Calculated properties

CsKNa₂ in P4/mmm / MACE-MPA-0 (machine-learned potential) / mean atomic volume: 63.8 Å^3/atom
BP in I4̄m2, Be at the B position, (001)-oriented, in-plane biaxial strain of +1.5%, 1 of 16 sites doped / PBE (remark: doubtful) / ΔE_sub: 0.98 eV
In₃AlGa₂Se₃Te₃, 2D slab / AM05 (remark: doubtful) / valence band maximum below the vacuum level: 4.79 eV
Sn₃Ge₃Si₄ in Cm, neutral Si vacancy (next to 3 Ge and 1 Sn), pure-element reservoirs, 30-atom supercell / r2SCAN (remark: doubtful: it includes the strain energy of another functional's geometry) / E_f: 2.47 eV
Na₈IrPtO₈ in P4/m / r2SCAN (remark: doubtful: a missing or small moment may come from starting with too little spin, or none) / DOS near EF (about ±0.4 eV): 0.733 states/eV per atom
spherocobaltite (CoCO₃) / mBJ (remark: not the ground state) / maximum spin magnetic moment on a single atom: 2.821 μB
AlGaP₂ in P4̄m2 / PBEsol (remark: doubtful: it includes the strain energy of another functional's geometry) / AlP–GaP mixing energy (F4̄3m endmembers as reference): 3.802 meV/atom
zinc-blende GaAs in F4̄3m / r2SCAN / mean atomic volume: 22.7 Å^3/atom [experimental value: volume 22.59 Å³/atom (diffraction)]
SiS2-type BeBr₂, neutral F at an interstitial site, supercell of 30 atoms, under beryllium-rich conditions / r2SCAN+D3(BJ) / E_f: -1.09 eV
MAX-phase Ti₂CGe / PBEsol (remark: doubtful: the average over energy may be far from the value at the Fermi level itself, and can even change the other way) / DOS near EF (about ±0.4 eV): 0.416 states/eV per atom
TiTaSi₄(010) surface in P2₁/m, d_slab = 3.6 Å / LDA / work function Φ: 4.60 eV
W5Mo2 in I4/mmm, Nb substituting for Mo, 25% Nb / TPSS / DOS near EF (about ±0.4 eV): 0.467 states/eV per atom
In₂GaAl₂AsSb₄ in C2 / r2SCAN / enthalpy of formation: -0.27 eV/atom
InS in P6₃/mmc, 2D slab, 3L / LDA / electron effective mass: 0.20 m_0
rhombohedral perovskite BaTiO₃, Fe at the Ti position, (0001)-oriented, in-plane biaxial strain of -3%, 1 of 7 sites doped / PBEsol / cell parameter a: 5.488 Å / cell length c: 6.921 Å / average distance from the dopant site to its 6 nearest neighbors: 1.910 Å / ΔV/V (per-atom volumes): -1.214 %
KO₃Br in R3m / PBE+D4 / mean atomic volume: 17.4 Å^3/atom [experimental value: volume 16.95 Å³/atom (diffraction)]
Mg₄CdSe₅(112̄0) surface in R3m, d_slab = 6.4 Å / AM05 / EA: 3.28 eV
Sc₂ZnGeO₆ in R3, F at the O position (4-fold site), x_F = 16.7% / PW91 (remark: doubtful) / total spin magnetic moment of the cell: 0.452 μB / maximum spin magnetic moment on a single atom: 0.154 μB
Zn2Cd2Se2STe in Pmm2 / r2SCAN / Cd₄Se₂STe–Zn₄Se₂STe mixing energy (Pmm2 endmembers as reference): 19.14 meV/atom
diamond cubic Sn / r2SCAN / DOS near EF (about ±0.4 eV): 0.059 states/eV per atom
CaCl2, (001) film, about 10 Å thick / HSE06@PBE / EA: 1.41 eV
Ge₅C(100) surface in I4̄m2, H-terminated 3.7 Å slab / PBEsol / EA: 3.71 eV
GaAl3P3As in Pmm2, neutral Ga vacancy, 32-atom cell, from the pure elements / PBEsol+D3(BJ) (remark: doubtful: it includes the strain energy of another functional's geometry) / E_f: 4.87 eV
VO₂ in I4₁/amd / LDA / net spin moment: 0.31 Bohr magnetons per atom
Ge₃Si in P3m1 / PBE / mean atomic volume: 23.0 Å^3/atom
Co₃NiSi₄ in R3, Al at the Si position (next to 6 Co, 1 Ni and 6 Si), x_Al = 6.25% / SCAN / DOS near EF (about ±0.4 eV): 0.311 states/eV per atom
NbMoS4 in C2/m, sheet, 1 layer / LDA / work function Φ: 6.24 eV
BaSrTi2Te6 in P-6m2 / r2SCAN / DOS near EF (about ±0.4 eV): 0.399 states/eV per atom
Pb₂ZrTiO₆ in P4mm / PBE / cell parameter a: 3.996 Å / cell length c: 8.916 Å
NaCl-type SrO / PBE / enthalpy of formation: -2.74 eV/atom [experimental value: formation enthalpy -144.4 kcal/mol, or -3.131 eV/atom (298 K)]
PtCdPb in F-43m, (110) surface, 11.5 Å film / MACE-MPA-0 (machine-learned potential) / surface formation energy: 0.53 J m⁻²
quaternary Heusler VFeCoSi / PBE / mean atomic volume: 11.3 Å^3/atom